double perovskite Cs2KBiCl6: calculated and measured properties

### Band gap
| source | value | notes |
|---|---|---|
| DFT-PBEsol | 3.95 eV | calculated |
| DFT-PBE | 3.95 eV | calculated |
| r2SCAN+rVV10 | 4.45 eV | calculated |
| DD-RSH-CAM with spin-orbit coupling | 5.73 eV | calculated |
| DFT-HSE06 | 4.99 eV | calculated |
| experiment | 3.35 eV | optical gap, powder, diffuse reflectance |

### Lattice constant a
| source | value | notes |
|---|---|---|
| DFT-PBEsol | 11.24 Å | calculated |
| experiment | 11.089 Å | powder, joint X-ray and neutron Rietveld refinement |